Simulation summary

formula	space group	system	theory	remark	result	measured
NaGdTiO4	Pbcm	-	r²SCAN	-	shear modulus 53 GPa; Young's modulus 139 GPa	-
orthorhombic Ti5As3	Pnma	-	r²SCAN	-	bulk elastic modulus 144 GPa	-
rhombohedral Co4Ga3Ge(01-12) surface	R3	-	r²SCAN	-	surface energy γ 1.71 J/m²	-
orthorhombic LuInO3(111) surface	Ibca	-	r2SCAN+rVV10	-	semilocal ionization energy 6.43 eV; depth of the conduction band minimum below the vacuum level in semilocal DFT 3.95 eV	-
orthorhombic AcCoC2	Amm2	-	r²SCAN	-	heat of formation -0.16 eV atom⁻¹	-
CdInPSe	R3m	-	r2SCAN+rVV10	-	heat of formation -0.52 eV atom⁻¹	-
half-Heusler TiPtSn	-	-	r²SCAN	-	mean atomic volume 19.8 Å³ per atom	volume = 19.48 Å³/atom (diffraction)
rhombohedral La3InO6	R-3	-	r²SCAN	-	mean atomic volume 16.9 Å³ per atom	-
tetragonal Cu2SeCl(101) surface	I-42d	-	RPBE	relaxed again to a c axis 10% longer than its try's	oxygen adsorption energy calculated with the RPBE functional 2.01 eV; RPBE adsorption energy of CO -0.53 eV; RPBE-calculated ΔE_ads(O) − ΔE_ads(CO) 2.54 eV	-
Cu4Se5S	Pmmn	(101) surface	r²SCAN	-	E_vac − EF 5.46 eV	-
scheelite-type strontium molybdate(001) surface	-	-	band alignment in G0W0 (on r2SCAN's bands)	-	ionisation potential of the most stable crystal face from one-shot GW 8.65 eV; G0W0 electron affinity 2.47 eV	-
tetragonal manganese distannide	I4/mcm	-	r²SCAN	-	bulk elastic modulus 56 GPa	-
rhombohedral Ba3Au2	R-3	-	r²SCAN	-	mean atomic volume 38.1 Å³ per atom	-
monoclinic CuIn2PS2	Cm	-	HSE06	-	heat of formation -0.51 eV atom⁻¹	-
cubic Ti6TlSn	Pm-3	-	r²SCAN	-	magnetic moment per atom 0.85 μB/atom	-
orthorhombic ZrMnSi2	Immm	-	r²SCAN	-	minimum anti-site pair energy 2.13 eV	-
orthorhombic TaTe5(041) surface	Cmcm	-	r²SCAN	-	E_vac − EF 4.35 eV	-
orthorhombic CuGePS	Pca21	-	r²SCAN	-	ρ 4.42 g cm⁻³; energy relative to the most stable decomposition products 7 meV atom⁻¹; cohesive energy (E_coh) 3.81 eV atom⁻¹	-
monoclinic GeNb2O6	C2/c	silver incorporated on the germanium sublattice	r2SCAN, against HSE06's band edges	-	EC − ED 1.94 eV; acceptor charge transition level referenced to the VBM 0.79 eV; distance of the deepest charge transition level from the closer band edge 0.79 eV	-
trigonal K3SmSb2O6	P-3m1	-	HSE06	4f levels left out	theoretical minimum direct band gap 4.32 eV; theoretical electronic band gap Eg with SOC included 3.88 eV	-
orthorhombic ordered GeSe0.75S0.25	Pmn21	carbon incorporated on the sulfur sublattice	the study of a defect in DD-RSH-CAM (with r2SCAN's lattice and size correction)	-	EA − E_VBM of the defect (DD-RSH-CAM) 0.08 eV; DD-RSH-CAM energy separation between the deepest defect level and the nearer of the VBM and CBM 0.08 eV	-
Cd15ReO8Te8	C2	-	r²SCAN	the magnetic order is undecided	maximum local moment m_max 0.66 μB; magnetisation μ0M 0.03 T; absolute spin polarisation at the Fermi level 21 %; energetic preference for ferromagnetism over the lowest-lying alternative ordering 3 meV per magnetic atom	-
orthorhombic Ba2Bi3	Immm	-	r2SCAN+rVV10	-	γ (most stable face and termination) 0.49 J/m²; work function of the most stable termination of the lowest-energy surface 3.23 eV	-
cubic Y16Rh15In	Fm-3m	-	r²SCAN	-	mean atomic volume 20.3 Å³ per atom	-